We ran r²SCAN on Er2Mn3Rh4B6 (space group R-3m) and found that its formation energy per atom is -0.48 eV/atom. We ran r²SCAN on InTiWN2 (space group P3m1) (NSP calculation) and found that its formation energy per atom is -0.84 eV/atom. When YMgO (space group Cmce) is calculated with r²SCAN, the formation energy per atom is -2.13 eV/atom. When NiSi2S5 (space group Pmma) is calculated with r²SCAN+rVV10, the formation energy per atom is -0.64 eV/atom. When Sr2YAlO5 (space group Pbcn) is calculated with r²SCAN, the formation energy per atom is -3.36 eV/atom. We ran r²SCAN on ZnWN2 (space group P3m1) and found that its formation energy per atom is -0.41 eV/atom. We ran r²SCAN on ZrGe7 (space group Cmcm) and found that its formation energy per atom is -0.11 eV/atom. We ran r²SCAN+U+rVV10 on Tl3FeI5 (space group Pma2) and found that its formation energy per atom is -0.58 eV/atom. We ran r²SCAN on Ca2Lu3Co5C5 (space group P42) and found that its formation energy per atom is -0.20 eV/atom. We ran rev-vdW-DF2 on YSe2S (space group Cmcm) and found that its formation energy per atom is -1.38 eV/atom. When NbW3O8 (space group Fmmm) is calculated with r²SCAN+U, the formation energy per atom is -2.20 eV/atom. We ran r²SCAN on W5MnIr6 (space group Pmm2) and found that its formation energy per atom is -0.29 eV/atom. We ran r²SCAN on VCuSi2 (space group I4/mmm) and found that its formation energy per atom is -0.14 eV/atom. When ZrNb2Fe4Si (space group R3m) is calculated with GGA-PBEsol, the formation energy per atom is -0.39 eV/atom. In experiments on MoO3 (orthorhombic, Pnma), the formation enthalpy is -745 kJ/mol (298 K). We ran r²SCAN+rVV10 on MoO3 (molybdenum trioxide) (space group Cmcm) (NSP calculation) and found that its formation energy per atom is -2.08 eV/atom. We ran r²SCAN on Gd3Y5O12 (space group P1) and found that its formation energy per atom is -3.81 eV/atom. We ran r²SCAN on Sr4CoFeN4 (space group P2_1/m) and found that its formation energy per atom is -0.72 eV/atom. We ran r²SCAN on BaTiO (space group I4/mmm) and found that its formation energy per atom is -1.74 eV/atom. We ran r²SCAN+rVV10 on CaMg4Te5 (space group C2/m) and found that its formation energy per atom is -1.17 eV/atom. When SrCrCoPdP3 (space group Pnma) is calculated with r²SCAN, the formation energy per atom is -0.70 eV/atom. When MnCrOF2 (space group P-1) is calculated with r²SCAN+U, the formation energy per atom is -2.31 eV/atom. When WMo (space group Cmmm) is calculated with r²SCAN, the formation energy per atom is 0.00 eV/atom. We ran r²SCAN on MgTaO3 (space group P-1) (NSP calculation) and found that its formation energy per atom is -2.88 eV/atom. When CaBiFeO4 (space group P2_1/c) is calculated with r²SCAN+U, the formation energy per atom is -2.05 eV/atom. We ran HSE on HfTa2SiB2O12 (space group I4_1md) and found that its formation energy per atom is -2.90 eV/atom. We ran r²SCAN on Mg2O (space group P4/nmm) and found that its formation energy per atom is -1.95 eV/atom. When CoWBO6 (space group C2) is calculated with r²SCAN+U, the formation energy per atom is -1.97 eV/atom. We ran r²SCAN on CrGa4Ge (space group P4/mmm) and found that its formation energy per atom is 0.21 eV/atom. When Ni3In (P63/mmc) is measured, the formation enthalpy is -47.1 kJ/mol (at 298 K). When hexagonal Ni3In is calculated with GGA-PBEsol, the formation energy per atom is -0.09 eV/atom. When K4AgCuGeF12 (space group I4_1md) is calculated with r²SCAN+U, the formation energy per atom is -2.58 eV/atom. Measurements on Mn2O3 (bixbyite, Ia-3) find a formation enthalpy of -959 kJ/mol (298 K). We ran r²SCAN+U on Mn2O3 (manganese(III) oxide) (space group Pbcn) and found that its formation energy per atom is -1.95 eV/atom. We ran r²SCAN on In2AlN2 (space group P21) and found that its formation energy per atom is -0.64 eV/atom.